Simulation summary

fcc Pt, uniaxially strained by -2.4% along [001] by DFT (LDA) -> average DOS within approximately ±0.2 eV of the Fermi level 1.827 states/eV per atom, Fermi-surface average of vF 4.196 10⁵ m/s
Hf3IrAu2Al3 in P-62m, 8 GPa by PET-OMat-S (machine-learned potential) -> cell volume per atom 17 A^3/atom
NpSi2 in C2/c, biaxial ε∥ = +2%, (010) plane by N12 -> average DOS within approximately ±0.4 eV of the Fermi level 1.669 states/eV per atom, highest spin moment of any atom 3.523 μB
cinnabar HgTe, uniaxially strained by -3.6% along [0001] by LAK -> median optical transition energy 3.355 eV, E_strain 3.155 meV atom⁻¹, σ (uniaxial, tension positive) -0.686 GPa
Cu2GaAlO4 in P-3m1 by DFT (PBEsol) -> static dielectric constant ε0 10
NbMoTe4 in P-3m1, biaxial ε∥ = +1%, (0001) plane by rev-vdW-DF2 -> average DOS within approximately ±0.4 eV of the Fermi level 0.467 states/eV per atom, E_strain 1.882 meV atom⁻¹, mean in-plane normal stress in the tension-positive convention 1.297 GPa
Li2ThAs2 in P-3m1 by DFT (PBEsol) -> E_form -1.0 eV/atom
GdNi2Ge2 in I4/mmm by DFT (r2SCAN) (remark: doubtful: it includes the strain energy of another functional's geometry) -> E_form -0.7 eV/atom
Li2CuPS4 in I-42m by MACE-MPA-0 (machine-learned potential) (remark: without LO-TO splitting) -> highest Γ-point phonon frequency 465 cm^-1
Mn3B4 in Immm, -0.8% biaxial strain in the (100) plane by MACE-MPA-0 (machine-learned potential) -> cell volume per atom 7 A^3/atom [experiment: unstrained Mn3B4 (Immm): volume = 8.24 Å³/atom (diffraction)]
Ca2Sc2O5 in P4/mmm by MN12-SX -> computed Eg (direct) 3.634 eV
BaIrSiO6 in P312, +4.5% shear strain between [0001] and [11-20] by DFT (r2SCAN) -> magnetic moment 0.3 μB per atom